Task: estimate the r²SCAN result for cubic TiH2 (+2.4% uniaxial strain parallel to [111]) (remark: without LO-TO splitting).
Answer: ω_max(Γ) 1364 cm^-1

Task: estimate the r²SCAN result for Ga2AlAs2Sb in Imm2.
Answer: volume per atom 24.8 Å^3/atom

Q: What does LDA give for CuInO2 in P4mm?
A: The enthalpy of formation is -0.91 eV/atom.

Q: What does GGA-PBE give for HfZr2CN2 in P3m1 (-2% biaxial strain in the (11-20) plane)?
A: The volume per atom is 12.0 Å^3/atom.

Task: estimate the MACE-MPA-0+D3(BJ) (machine-learned potential) result for CaMg2Sb2 in P-3m1 (+1.2% uniaxial strain parallel to [1-100]).
Answer: energy relative to the unstrained structure 0.783 meV per atom and σ_uniaxial (tensile > 0) 0.755 GPa

Q: What does MACE-MPA-0 (machine-learned potential) give for Ga3PAs2 in P3m1?
A: The bulk modulus B0 is 71 GPa.

Task: estimate the GGA-PBE result for Ti2Mo2CN3 in P3m1 (-1% uniaxial strain parallel to [0001]).
Answer: energy relative to the unstrained structure 2.053 meV per atom and σ_uniaxial (tensile > 0) -6.330 GPa

Q: What does AM05 give for GeHf2N4 in P2_1/m?
A: The CBM effective mass is 0.43 m_e.

Q: What does GGA-PBE give for ordered Cs0.5Rb0.5Cl0.75Br0.25 in P4mm (-0.8% (100) biaxial strain)?
A: The volume per atom is 35.6 Å^3/atom.

Q: What does GGA-PBE give for Cd6S5Se in P3m1?
A: The enthalpy of formation is -0.67 eV/atom.

Q: What does SCAN give for Sc2BiAlO6 in P-6m2?
A: The calculated energy band gap is 2.33 eV.

Q: What does GGA-PBEsol give for Pb2TiNbO6 in Pmm2?
A: The volume per atom is 12.7 Å^3/atom.

Task: estimate the HSE06@PBE result for BAl3N2P2 in Pm.
Answer: calculated energy band gap 1.42 eV

Task: estimate the GGA-PBEsol result for CoNi3Ge2Si2 in Pm (+3% strain along the [010] axis, no transverse cell relaxation).
Answer: mean distance to the closest neighbouring atom 2.302 angstrom, distance from cobalt to the closest atom in its first coordination shell 2.295 angstrom and longest Co–neighbour distance in the first coordination sphere 2.864 angstrom

Q: What does GGA-PBE give for TaNbO5 in P2_1/m (+0.8% (001) biaxial strain)?
A: The longest Nb–neighbour distance in the first coordination sphere is 2.208 angstrom and the lattice strain Δd/d0 of the (001) planes is -0.651 %.

Task: estimate the PET-OMAD-S (machine-learned potential) result for Ga4NAs2Sb in Pmm2.
Answer: θD^el 301.1 K

Task: estimate the revPBE result for BVC2 in R3m (remark: doubtful: it includes the strain energy of another functional's geometry).
Answer: enthalpy of formation 0.37 eV/atom

Q: What does PET-OMat-S (machine-learned potential) give for Nb4VSe8 in P6_3/mmc (pressurized to 8 GPa)?
A: The volume per atom is 19.1 Å^3/atom.

Task: estimate the PBE0@PBE result for anatase-type ZrO2 (-2.25% uniaxial strain parallel to [001]).
Answer: calculated min. direct gap 6.761 eV
When unstrained ZrO2 (monoclinic, P21/c) is measured, the smallest direct gap is 5.3 eV (electron energy loss spectroscopy).

Q: What does GGA-PBEsol give for Sr2FeSO6 in Fm-3m?
A: The density of states N(E) averaged over approximately EF ± 0.2 eV is 0.438 states/eV per atom, the spin polarisation near the Fermi level is -96.57 % and the largest on-site spin moment is 3.497 μB.

Task: estimate the GGA-PBE result for full-Heusler NbFe2Al in Fm-3m (-0.75% biaxial strain in the (001) plane).
Answer: min. optical phonon freq. at Γ (imag. as negative) 230.5 cm^-1

Task: estimate the LDA result for ordered Sn0.625Si0.375 in P-43m.
Answer: enthalpy of formation 0.13 eV/atom

Task: estimate the GGA-PBEsol result for ZrNbSi2 in Pmmm (pressurized to 2.5 GPa).
Answer: lattice parameter a 3.689 angstrom, lattice constant b 3.798 angstrom, c-axis lattice parameter 4.615 angstrom, D_calc 6.171 g/cm^3, mean distance to the closest neighbouring atom 2.647 angstrom and distance from zirconium to the closest atom in its first coordination shell 2.647 angstrom

Task: estimate the PW91 result for ordered ZnSn0.5Si0.5O3 in R3.
Answer: CBM effective mass 0.27 m_e

Task: estimate the r²SCAN result for GeSc2Se2Te2 in I-4m2.
Answer: CBM effective mass 0.38 m_e

Task: estimate the GGA-PBE result for WMo2S4Se2 in P3m1 (+2.25% uniaxial strain along [1-100], other dimensions held).
Answer: CBM effective mass 0.60 m_e

Task: estimate the PET-OMAD-S (machine-learned potential) result for LiFe2ZnAs2 in Pmma (+1% (001) biaxial strain).
Answer: volume per atom 14.0 Å^3/atom

Task: estimate the PBE+D3(BJ) result for CdPb3O4 in P4mm.
Answer: CBM effective mass 0.50 m_e

Q: What does GGA-PBE give for ordered GeZr0.5Hf0.5O3 in P4/mmm?
A: The G_VRH is 70.94 GPa, the Hill Young's modulus EH is 186.0 GPa, the elastic constant C11 is 253.4 GPa, the elastic constant C12 is 155.7 GPa and the elastic constant C13 is 82.68 GPa.

Q: What does PET-OMat-S (machine-learned potential) give for antifluorite Cu2S?
A: The enthalpy of formation is -0.05 eV/atom.
Experimentally, Cu2S (α) has a formation enthalpy of -79.5 kJ/mol (298.15 K).

Task: estimate the LAK result for Ti4VCN4 in R3m (+1.5% (0001) biaxial strain).
Answer: calculated energy band gap 0.00 eV

Task: estimate the SevenNet-0 (machine-learned potential) result for Sn6GeSi3 in Cm.
Answer: volume per atom 29.6 Å^3/atom